DFT results

GaAl₅P₂Sb₄ (Cm, no. 8), neutral Gaᵢ defect, calculated in a cell of 36 atoms | DFT-PBEsol | maximum host-atom displacement: 0.146 Å
KLiIBr (Cm, no. 8) | PET-MAD-S 1.6 (machine-learned potential) | maximum phonon frequency at Γ (simulation cell): 234.5 cm^-1
InGaN₂ (Pmn2₁, no. 31), (100) facet, 10.0 Å thick film | HSE06@PBE | calculated VBM–CBM gap: 1.82 eV; vs measured: In0.5Ga0.5N (alloy, wurtzite, P63mc): band gap 1.75 eV (film, 295 K, optical absorption)
hcp hafnium metal (P6₃/mmc, no. 194) | DFT-r2SCAN | density of states N(E) averaged over approximately EF ± 0.2 eV: 0.649 states/eV per atom | average Fermi velocity: 4.656 10⁵ m/s
alpha-magnesium dihydride, (001) facet, 18.0 Å thick film | PBEsol+D3(BJ) | electron affinity: 2.10 eV
Al4P3As (Amm2) | DFT-PBEsol | density: 2.713 g/cm3 | mean distance to the closest neighbouring atom: 2.381 Å | lattice constant a: 3.908 Å | lattice parameter b: 7.816 Å | c-axis lattice parameter: 11.05 Å | mean bond length at the Al site for 4-fold coordination: 2.393 Å
HfTa₂C₃ (P3̄m1, no. 164), (101̄0) facet, 5.5 Å thick film | DFT-PBEsol | mean distance to the closest neighbouring atom: 2.035 Å | vertical distance between the film's topmost and bottommost nuclei: 4.312 Å | separation of the closest pair of atoms: 1.980 Å
Bi₄Se₅Te (C2/m, no. 12), 2D slab, thickness of 2 layers | HSE06@PBE | calculated VBM–CBM gap: 0.89 eV